Q: What does DFT (r2SCAN) give for V2CsSbO8 (P21/c)?
A: The minimum interband spacing to the next-higher band over near-edge electron states is 0.00 eV, the minimum splitting between the top two valence bands near the VBM is 0.00 eV, the abs(Ec↑ − Ec↓) is 0.00 eV and the splitting between the spin-up and spin-down valence band maxima is 0.00 eV.

Q: What does hybrid DFT (HSE06) give for TlSbS2 (P21/m)?
A: The calculated lowest direct bandgap is 1.67 eV and the crystallographic density Dx is 5.95 g/cc.
In experiments on TlSbS2 (P-1), the smallest direct gap is 1.69 eV (300 K, reflectivity). In experiments on TlSbS2 (weissbergite, P-1), the density is 5.79 g/cm³.

Q: What does r2SCAN+rVV10 give for AuNdSb2 (P4/nmm) (remark: 4f moments left out)?
A: The total magnetic moment per atom is 0.00 Bohr magnetons per atom.

Q: What does r2SCAN+rVV10 give for Hg4SbF5 (C2)?
A: The crystallographic density Dx is 9.01 g/cc and the E_coh is 2.55 eV per atom.

Task: estimate the DFT (r2SCAN) result for Ca2BN5 (C2/m).
Answer: static dielectric constant 7.1

Task: estimate the r2SCAN+rVV10 result for InTeCl (Pnnm).
Answer: static dielectric constant 10.4

Q: What does anisotropic Eliashberg theory in PBEsol give for ThSbTe (P4/nmm)?
A: The anisotropic Eliashberg Tc is 0.0 K.

Task: estimate the r2SCAN, from the optical spectrum result for RhMgSi (Pnma).
Answer: Drude plasma frequency 4.41 eV

Task: estimate the DFT (r2SCAN) result for TiK2S3 (Cmcm).
Answer: electronic dielectric constant 4.71, wavenumber of the lowest optical phonon at the Γ point 19 cm-1 and highest Γ-point phonon frequency including LO–TO splitting 498 cm-1

Task: estimate the DFT (LDA) result for LiPF6 (R-3).
Answer: TD-DFT reflectivity R at λ = 58.4 nm 10.1 %, TD-DFT reflectivity R at λ = 30.4 nm 1.42 %, 1/α at 58.4 nm (TDDFT) 6.8 nm, 1/α at 30.4 nm (TDDFT) 13.8 nm and α⁻¹(30.4 nm)/α⁻¹(58.4 nm) 2.0

Task: estimate the DFT (PBEsol) result for LiNiN (P-6m2).
Answer: average volume per atom 12.4 Å³/atom

Task: estimate the r2SCAN, intrinsic part, bands filled at 300 K result for Au3PtSi (Cm).
Answer: r2SCAN SHC 371 ħ/e S/cm and SHC for spin along the spin-current direction (r2SCAN) 127 ħ/e S/cm

Task: estimate the r2SCAN+rVV10 result for Sn2KBr5 (I4/mcm).
Answer: electron density-of-states effective mass 1.04 m₀, m*e along the lightest axis 0.29 m₀, largest principal value of the conduction-band effective mass tensor 49.07 m₀, splitting between the lowest and next conduction bands at the conduction band minimum 0.38 eV, hole density-of-states effective mass 4.05 m₀ and smallest principal effective mass of holes 1.52 m₀

Q: What does hybrid DFT (HSE06) give for BaNa2SbH (P4/mmm)?
A: The calculated band gap is 0.36 eV.

Q: What does DFT (PBEsol) give for In4CdRb2As (P4/nmm)?
A: The crystallographic density Dx is 5.65 g/cc and the electronic density of states at the Fermi level N(EF) is 0.30 per eV per atom.

Task: estimate the r2SCAN, from the Fermi surface result for NiFeAs (P-62m).
Answer: average plasma frequency 2.19 eV

Task: estimate the hybrid DFT (HSE06) result for Sn2GeBr6 (C2/m).
Answer: calculated band gap 2.60 eV

Q: What does DFT (r2SCAN) give for ErMgZn2 (Fm-3m) (remark: 4f moments left out)?
A: The total magnetic moment per atom is 0.00 Bohr magnetons per atom.

Q: What does Boltzmann equation in r2SCAN give for Ga4Ge3O12 (C2/m) (temperature: 300)?
A: The r2SCAN BTE lattice thermal conductivity at room temperature, averaged over x, y and z is 16.08 W/m·K.

Q: What does DFT (PBEsol) give for Cu2Nb2SiP (P4mm)?
A: The crystallographic density Dx is 7.61 g/cc and the electronic density of states at the Fermi level N(EF) is 0.47 per eV per atom.

Task: estimate the a calculation of effective masses (r2SCAN on HSE06's structure, without spin-orbit coupling) result for TaAgO3 (P4/mbm).
Answer: smallest principal effective mass of holes 1.10 m₀, largest principal effective mass of holes 1.68 m₀, VB1–VB2 splitting at the VBM 0.00 eV, minimum interband spacing to the next-higher band over near-edge electron states 0.00 eV and minimum splitting between the top two valence bands near the VBM 0.00 eV

Task: estimate the DFT (r2SCAN) result for Os2Hf (P63/mmc).
Answer: total magnetic moment per atom 0.00 Bohr magnetons per atom

Q: What does r2SCAN+rVV10 give for Ta4In7F24 (P-1) (spin polarization neglected)?
A: The crystallographic density Dx is 5.55 g/cc, the E_coh is 4.92 eV per atom and the electronic density of states at the Fermi level N(EF) is 0.047 per eV per atom.

Task: estimate the RPBE result for Pt2Y (Fd-3m) (compare: structure).
Answer: volume calculated with the RPBE functional 19.37 Å³/atom and ΔEf (RPBE) -1.080 eV per atom
When it is measured, the volume is 18.34 Å³/atom (diffraction).

Task: estimate the a learned potential, which relaxed it where DFT didn't result for Tc5CoRhGe (Amm2).
Answer: MLFF-relaxed volume 13.56 Å³/atom, energy of formation from structural optimisation using only a machine-learning force field -0.039 eV per atom and MLIP E_hull (MLIP-relaxed structure) 118 meV per atom

Task: estimate the DFT (r2SCAN) result for NbSiSb (P4/nmm).
Answer: enthalpy of formation -0.46 eV per atom

Task: estimate the DFT (r2SCAN) result for Be3Pd2Y (P6/mmm).
Answer: calculated band gap 0.00 eV

Task: estimate the DFT (r2SCAN) result for ZrAs2 (P4/nmm).
Answer: Allen-Dynes logarithmic average frequency ωln calculated with the r2SCAN functional 16.2 meV, intrinsic London penetration depth calculated with r²SCAN 46 nm, coherence length ξ of the defect-free superconductor calculated with the r2SCAN functional 503 nm, Fermi-surface variation of the superconducting energy gap Δ calculated with r2SCAN 42 % and r2SCAN product λ⟨ω²⟩ of EPC constant and mean square phonon frequency 184 meV²

Task: estimate the DFT (r2SCAN) result for NaAlH4 (P-6).
Answer: total magnetic moment per atom 0.00 Bohr magnetons per atom

Q: What does DFT (r2SCAN) give for Li5Pb (P-3m1)?
A: The total magnetic moment per atom is 0.00 Bohr magnetons per atom.

Q: What does DFT (r2SCAN) give for OsTc2Ta2Zr (Pmma)?
A: The minimum over directions of the r2SCAN phonon-limited resistivity ρ at room temperature is 4.25 uOhm cm.

Q: What does DFT (r2SCAN) give for ZrY3H12 (Imm2)?
A: The total magnetic moment per atom is 0.00 Bohr magnetons per atom.